Simulation summary

Task: estimate the PET-OMat-S (machine-learned potential) result for tetragonal Cu4 Y1 Zn2 (I4/mmm).
Answer: lowest zone-center optical phonon frequency (negative if imaginary) 97.83 cm-1

Q: What does DFT (PBEsol) give for cubic perovskite BaTiO3?
A: The highest Γ-point phonon frequency of the simulation cell is 745.6 cm-1.

Task: estimate the B3PW91 result for rhombohedral Al2 Ca3 Se6 (R3).
Answer: average volume per atom 29 A^3/atom

Task: estimate the Stillinger-Weber (force field) result for rhombohedral ordered Hg0.2Zn0.8Te (R3m) (under an applied pressure of 2 GPa).
Answer: lowest zone-center optical phonon frequency (negative if imaginary) 28.12 cm-1

Task: estimate the PET-OMat-S (machine-learned potential) result for HfTa3C4 (Cmmm).
Answer: lowest zone-center optical phonon frequency (negative if imaginary) 85.91 cm-1

Task: estimate the DFT (r2SCAN) result for CsCl-type MgSc.
Answer: average volume per atom 23 A^3/atom

Task: estimate the DFT (PBEsol) result for tetragonal Ba1 N1 Ru1 (P42/mmc).
Answer: average volume per atom 20 A^3/atom

Task: estimate the AM05 result for orthorhombic Mg1 Pb1 Se3 Sn1 (Imm2).
Answer: electron band mass 0.19 m₀

Task: estimate the r2SCAN+rVV10 result for monoclinic Br6 Ca1 Mn1 (C2).
Answer: formation energy from the elements -1.5 eV/atom

Task: estimate the mBEEF result for CoPt3 (C2/m) (+3.6% biaxial strain in the (001) plane).
Answer: DOS near EF (about ±0.2 eV) 1.038 states/eV per atom, avg. Fermi velocity vF 3.434 10⁵ m/s, degree of spin polarisation around EF -31.80 % and largest local spin magnetic moment μ_spin 2.240 μB
In experiments on unstrained CoPt3 (Cu3Au type, Pm-3m), the ordered moment is 1.64 μB (for Co, atomically ordered).

Q: What does DFT (PBEsol) give for tetragonal As6 Ga7 N1 (I-4m2)?
A: The C44 is 55.60 GPa, the Poisson's ratio from the Hill-averaged bulk and shear moduli is 0.254, the empirically estimated Vickers hardness is 6.853 GPa, the longitudinal acoustic velocity (polycrystalline average) is 5.024 km s⁻¹, the transverse sound velocity vt of the polycrystalline aggregate is 2.884 km s⁻¹ and the elastic-constant Debye temperature TD is 347.4 K.

Task: estimate the DFT (PBEsol) result for trigonal Ge3 Si8 Sn1 (P3m1).
Answer: average volume per atom 22 A^3/atom

Task: estimate the DFT (PBEsol) result for PtSe2 (Fd-3m).
Answer: average volume per atom 24 A^3/atom
Experimentally, PtSe2 (P-3m1) has a volume of 20.18 Å³/atom (diffraction).

Q: What does DFT-LDA give for monoclinic Hf3 S8 Sr2 (C2/m)?
A: The average volume per atom is 24 A^3/atom.

Q: What does BEEF-vdW give for orthorhombic ordered Mg0.75Cd0.25O (Cmmm)?
A: The average volume per atom is 11 A^3/atom.

Task: estimate the hybrid DFT (HSE06) result for orthorhombic Au4 Mo1 Ru4 Ta3 (Imm2) (remark: doubtful: the cell and its end members may not have kept one structure).
Answer: formation energy referenced to the I4mm phases of TaRuAu and MoRuAu 19.24 meV per atom